Formula	Space group	System	Method	Remark	Result	measured
Zn4PbS5	No. 160	-	DFT-PBEsol	-	conduction-band effective mass 0.93 mₑ	-
Li4Cl3Br	No. 65	-	DFT (LDA)	-	conduction-band effective mass 0.44 mₑ	-
TaAsI	P-6m2	-	r2SCAN+D3(BJ)	-	theoretical band gap E_g 0.00 eV	-
MoSeTe	P63mc	+1% biaxial strain in the (0001) plane, other dimensions held	PBE+D2	-	theoretical band gap E_g 0.61 eV	-
NbFePb2O6	No. 25	ferromagnetic	DFT-PBEsol	-	highest spin moment of any atom 2.812 μB	PbFe0.5Nb0.5O3 (alloy, rhombohedral perovskite, R3): ordered moment 2.55 μB (polycrystal, for Fe, 4.2 K, neutron diffraction)
Fe3Si	No. 221	-	DFT-PBEsol	-	V/N 10.9 Å³ per atom	Fe3Si (Fm-3m): volume 11.24 Å³/atom (diffraction)
ZrF	No. 225	under an applied pressure of 10 GPa	vdW-DF-cx	-	average DOS within approximately ±0.2 eV of the Fermi level 0.791 states/eV per atom; Fermi velocity averaged over the Fermi surface 5.683 10⁵ m/s	-
YAgO2	No. 194	(11-20)-plane biaxial strain: -1%	DFT-PBEsol	-	V/N 15.9 Å³ per atom	-
AgAlO2	P3m1	-	PBE+D3(BJ)	doubtful: it includes the strain energy of another functional's geometry	E_form -1.56 eV per atom	-
CdHg2SeTe2	P3m1	-	PET-OMAD-S+D3(BJ) (machine-learned potential)	-	single-crystal elastic constant C44 9.33 GPa; polycrystalline Poisson's ratio ν (Hill average) 0.394; isotropic aggregate V_P 2.926 km/s; v_t (polycrystal) 1.222 km/s; Debye temperature from elastic constants 130.6 K	-
AlGa2InO6	No. 146	-	SCAN	doubtful	orientationally averaged effective hole mass (harmonic average) 1.678 mₑ	-
FeNi	No. 166	-	vdW-DF2	-	net spin moment 1.68 Bohr magnetons per atom	Fe0.5Ni0.5 (alloy, Fm-3m): saturation moment per atom 1.65 μB (magnetisation)
NbTaO5	No. 63	-	PBE+U	-	V/N 19.2 Å³ per atom	-
SnSiO4	F222	-2% biaxial strain in the (001) plane	PBE+D3(BJ)	-	conduction-band effective mass 0.61 mₑ	-
NiCo3Fe4	No. 65	-	DFT-PBEsol	-	a 5.579 Å; lattice parameter b 11.04 Å; c-axis length 2.848 Å; ρ 8.685 g/cm3; mean NN distance 2.419 Å; smallest first-neighbour distance of iron 2.416 Å	-
ZnMg2O3	No. 187	+2.4% [1-100] uniaxial strain, lateral dimensions fixed	rigid-ion Morse (force field)	-	total energy per atom referenced to zero strain 3.507 meV atom⁻¹; uniaxial stress σ (positive in tension) 4.142 GPa	-